crystal & symmetry & method & mean atomic volume [Å3/atom] & experiment \\
\hline
VCoRuPt & Pmmm & r²SCAN & 13.3 & - \\
KRhP & P4/nmm & r²SCAN+rVV10 & 26.5 & - \\
SrNi$_{4}$Sb$_{12}$ & Im$\bar{3}$ & r²SCAN & 23.6 & - \\
RbCa(CO$_{3}$)F & P$\bar{6}$m2 & r²SCAN & 14.9 & RbCa(CO3)F (P-62m): volume 15.51 Å³/atom (293 K, diffraction) \\